Simulation summary

Crystal  Symmetry  Case  Functional  Theoretical smallest direct gap [eV]  experiment
orthorhombic SnS  No. 62  +2.4% biaxial strain in the (100) plane, other dimensions held  HSE06@PBE  1.756  unstrained SnS (orthorhombic, Pnma): smallest direct gap = 1.3 eV
ordered Cd0.75Zn0.25Se  No. 8  +2% biaxial strain in the (010) plane, other dimensions held  PBE  0.573  -
Ti2SiO6  No. 5  -3% uniaxial strain along [001]  r2SCAN  4.218  -
ordered Ge0.5Si0.5O2  No. 65  -  WC+SOC  2.649  -
Zn3In2S6  No. 156  +2.4% biaxial strain in the (0001) plane  HSE06@PBE  1.287  unstrained Zn3In2S6 (P3m1): band gap = 2.8 eV (optical absorption)
CuGaW2O8  No. 15  +2% biaxial strain in the (100) plane, other dimensions held  PBE0  2.680  -
ordered In1.5Ga0.5O3  No. 146  +2.4% uniaxial strain along [0001], other dimensions held  HSE06@PBE  2.550  -
Al4HfTiO10  Amm2  +2.4% biaxial strain in the (001) plane  r2SCAN  3.666  -
ordered In0.25Ga0.75Te  No. 156  -1% uniaxial strain along [1-100]  PBE0@PBE  1.558  -
cubic PbHfO3  Pm-3m  started as Pm-3m  PW91  2.439  PbHfO3 (perovskite, Pbam): band gap = 3.4 eV (optical measurement)
SiO2  Ima2  +0.5% biaxial strain in the (001) plane  PBE+D3  5.876  unstrained SiO2 (P42/mnm): optical gap = 8.75 eV (single crystal, 290 K, optical absorption threshold)
ordered Sn0.75Ge0.25O2  No. 12  +3% biaxial strain in the (001) plane, other dimensions held  PBEsol  0.203  -
HfZr2SnO8  No. 38  -  LDA  2.997  -
NbReS4  -  nanosheet, +1.6% biaxial strain in its plane  LDA  1.396  -
ordered SnS1.5Se0.5  No. 44  +1.5% biaxial strain in the (001) plane  HSE06@PBE  1.516  -
AlB3N4  No. 44  -  LAK  3.520  -
SnSiO4  P321  on the lattice of GeSiO4  r2SCAN  2.932  -
ordered Cd0.5Zn0.5S  No. 115  at 1.5 GPa  HSEsol  2.531  -
ordered W0.5Mo0.5S2  No. 187  -1% biaxial strain in the (0001) plane  HSE06  2.289  unstrained W0.5Mo0.5S2 (alloy, P63/mmc): smallest direct gap = 1.86 eV (300 K, A exciton transition energy, exciton binding not added)
HfSi3O8  P3  at 1.5 GPa  r2SCAN  5.749  -
SO6I2  No. 15  +1.5% shear strain between [010] and [100]  LDA  1.845  -
SiZr2TiO8  No. 25  -  PBE  2.352  -
InSbSe2Te  No. 160  +2% biaxial strain in the (0001) plane, other dimensions held  GW (G0W0@PBE)  0.631  -
Sr2TiGeO6  Fm-3m  -  GW (G0W0@PBE)  4.408  -
anti-Ruddlesden-Popper Ba4Sb2O  No. 139  -  HSE06@PBE  1.142  -
ordered Ga0.75Al0.25P0.75As0.25  No. 8  +1.5% uniaxial strain along [010]  HSE06@PBE  2.228  -
BaSrTiSnO6  No. 216  -4.5% biaxial strain in the (001) plane  GW (G0W0@PBE)  5.294  -
ordered Sn0.125Si0.875C  No. 6  -  HSE06@PBE  2.539  -
C3Si  No. 115  +2% biaxial strain in the (001) plane, other dimensions held  revPBE  1.714  -
Sr2HfSnO6  No. 87  -  TPSS  4.173  -
ZnSe  -  -  PBE  1.292  band gap = 2.8 eV (bulk)
LiAgGa2S4  No. 121  -1.2% biaxial strain in the (001) plane  HSE06@PBE  2.684  -